compound, space group, measured, theory, shear modulus [GPa], E-modulus [GPa]
TaW4Mo4, I4/mmm, -, r2SCAN, 136, 353
Hf4ZnN2, P63/mmc, -, r2SCAN, 97, 245
BiSn, I-4m2, -, r²SCAN+rVV10, 15, 42
Al4Ba, I4/mmm, -, PBEsol, 36, 88
Sr4Ba3O7, R-3m, -, r²SCAN+rVV10, 49, 124
Ti2Si3, Pmmn, -, r2SCAN, 106, 254
Sc2Mn3Ir, C2/m, -, r2SCAN, 67, 165
B2CS, I-42d, -, r²SCAN+rVV10, 226, 506
Pd8Te, I4/mmm, -, r2SCAN, 30, 86
IrNi3Sc4, Pmmm, -, r2SCAN, 55, 145
TbFeSi2, P21/m, -, r2SCAN, 76, 183
BiAg2O3, Pnn2, -, r²SCAN+rVV10, 11, 31
Ag7Mg, Fm-3m, -, r2SCAN, 27, 74
Co2MnAl, Fm-3m, -, r2SCAN, 118, 295
ζ-Fe2N-type W2C, -, W2C (hexagonal): Young's modulus = 417 GPa, r2SCAN, 176, 453
Ni7Nb2, C2/m, -, r2SCAN, 92, 243
Pb2PtO6, Pnnm, -, r2SCAN, 47, 123
Zr4N3, C2/m, -, r2SCAN, 111, 283
RuNi2La4, I-42d, -, r²SCAN+rVV10, 12, 34
α-Ca, -, "shear modulus = 8 GPa, Young's modulus = 19.6 GPa (fcc, 300 K, annealed)", r²SCAN+rVV10, 9, 24
NaMgF3, Cmcm, "NaMgF3 (Pnma): shear modulus = 46.7 GPa (single crystal, Brillouin spectroscopy)", r²SCAN+rVV10, 41, 104
InCd2AgS4, Cm, -, r²SCAN+rVV10, 14, 40
TaZrN, P4/nmm, -, r2SCAN, 103, 269
Ga2Cu9Y, I4_1/amd, -, r2SCAN, 31, 87
ScFeAl, Cmcm, -, r2SCAN, 68, 166
YRh4Ga3, P4/mmm, -, r2SCAN, 71, 188
AlFe3Tb2, R-3m, -, r2SCAN, 53, 132
L12 TiCo3, Pm-3m, -, PBEsol, 114, 294
double perovskite MoNiBa2O6, -, -, r²SCAN+U+rVV10, 80, 205
Ga7ZnSr2, P-4m2, -, r²SCAN+rVV10, 30, 77
Ir5Y2B4, Fmmm, -, r2SCAN, 121, 309
CaAu3Sn2, C2/m, -, r2SCAN, 16, 46